Simulation summary

SevenNet-l3i5 (machine-learned potential) predicts that ordered BaZr$_{0.5}$Ti$_{0.5}$O$_{3}$ (space group Fm-3m, No. 225) has a formation energy of -3.2 eV per atom.
r2SCAN+rVV10 gives Mn$_{4}$Rh$_{4}$BiSb$_{3}$ (space group P-43m, No. 215) a formation energy of -0.4 eV per atom.
rVV10 gives HfSe$_{2}$ (space group P2$_{1}$/c, No. 14) (remark: doubtful: it includes the strain energy of another functional's geometry) a formation energy of -1.1 eV per atom.
MACE-MPA-0 (machine-learned potential) predicts that Ca$_{2}$MgS$_{3}$ (space group Cc, No. 9) has a formation energy of -1.7 eV per atom.
MACE-MPA-0 (machine-learned potential) gives SrMg$_{5}$ (space group P6/mmm, No. 191) a formation energy of 0.0 eV per atom.
DFT (r2SCAN) gives CaNi$_{2}$Si$_{2}$N (space group I4/mmm, No. 139) a formation energy of -0.8 eV per atom.
hybrid DFT (HSE06) predicts that AlScY2S6 (space group R3) has a formation energy of -1.9 eV per atom.
PET-MAD-S 1.6 (machine-learned potential) predicts that InGa$_{2}$PSb$_{2}$ (space group Cm, No. 8) has a formation energy of -0.3 eV per atom.
PET-OMat-S (machine-learned potential) predicts that Co$_{4}$Al$_{3}$Ge (space group P4/mmm, No. 123) has a formation energy of -0.5 eV per atom.
optPBE-vdW predicts that ZrTi2TaGe2 (space group P4mm) has a formation energy of -0.6 eV per atom.
DFT (LDA) predicts that ordered InP$_{0.5}$As$_{0.5}$ (space group P3m1, No. 156) has a formation energy of -0.2 eV per atom.
AM05 predicts that Sc$_{3}$Al (space group I4/mmm, No. 139) has a formation energy of -0.2 eV per atom.
DFT (r2SCAN) gives K$_{2}$AcYSe$_{4}$ (space group P2/m, No. 10) a formation energy of -2.1 eV per atom.
rSCAN predicts that CaRhSn3 (space group I4mm) (remark: doubtful: it includes the strain energy of another functional's geometry) has a formation energy of -0.5 eV per atom.
TPSS gives EuGe2-type BaSi$_{2}$ a formation energy of -0.4 eV per atom. Experiment gives BaSi2 (Pnma) a formation enthalpy of -140 kJ/mol (powder, Knudsen effusion vapour pressures).
hybrid DFT (HSE06) gives BaPbHf$_{2}$O$_{6}$ (space group Imm2, No. 44) a formation energy of -3.0 eV per atom.